Simulation summary

crystal; symmetry; experiment; method; result
PbI2; Pca21; PbI2 (R-3m): volume = 41.84 Å³/atom (diffraction); r2SCAN+rVV10; atomic volume 40.2 Å3/atom
TiNbNi2P16; P312; -; r²SCAN; "maximum magnetic moment on an individual atom 0.54 μB; volume magnetization μ0M 0.00 T; magnitude of the spin polarisation P at the Fermi energy 0.0 %; energy gain of the FM state over the most stable alternative spin configuration -10.5 meV per magnetic atom"
CsSnO(BO3); P-62m; -; r²SCAN; net magnetic moment μ 0.00 Bohr magnetons per atom
LiPtBi; F-43m; -; r²SCAN; atomic volume 21.1 Å3/atom
TaO2I; Imm2; -; r2SCAN+rVV10; "wavenumber of the softest optical phonon -23 cm^-1; frequency of the highest optical mode at the Γ point (LO–TO splitting included) 792 cm^-1"
BeTh2O4Se; Pbcm; -; DD-RSH-CAM with spin-orbit coupling; computed electronic band gap 4.63 eV
Ge3Ir2Se3; R-3; -; r2SCAN+rVV10; maximum electron or hole effective mass over all directions 0.53 m0
DyMgPb; I4/mmm; -; r²SCAN; "density 8.36 g/cm3; energy relative to competing phases -84 meV/atom; density of states at the Fermi level 0.31 per eV per atom"